Simulation summary

DFT-PBE run on Mo3Fe3Ga2C2 in No. 115 finished: volume = 12.7 Å³ per atom
r2SCAN+rVV10 run on tantala (Ta2O5) in No. 59 finished: volume = 13.7 Å³ per atom [measured: Ta2O5 (Pmmm): volume 12.73 Å³/atom (diffraction)]
DFT-PBEsol run on ordered Cd0.5Hg0.5S in No. 156 finished: volume = 25.2 Å³ per atom
EAM (force field) run on α-Ti in P63/mmc finished: volume = 17.9 Å³ per atom [measured: volume 17.66 Å³/atom (diffraction)]
DFT (LDA) run on rock-salt yttrium monoselenide, -2.4% biaxial strain in the (001) plane finished: volume = 21.4 Å³ per atom [measured: unstrained YSe (Fm-3m): volume 23.19 Å³/atom (diffraction)]
RPBE run on PtHg4 in Im-3m finished: volume = 27.0 Å³ per atom [measured: volume 23.67 Å³/atom (diffraction)]
EAM (force field) run on Co2Pt3Ni in No. 12, -1% biaxial strain in the (001) plane finished: volume = 12.7 Å³ per atom
DFT-PBE run on MoCo in No. 123 finished: volume = 13.4 Å³ per atom
DFT-PBE run on Au2In in P63/mmc, at 5 GPa finished: volume = 18.8 Å³ per atom
GFN1-xTB (tight binding) run on ordered NbS1.5Se0.5 in No. 156, P3m1 order with 20% unlike pairs finished: volume = 16.5 Å³ per atom
revPBE run on bismuth arsenide (BiAs) in No. 186 finished: volume = 36.6 Å³ per atom
PET-OMAD-S (machine-learned potential) run on TeMoO6 in No. 99 finished: volume = 14.3 Å³ per atom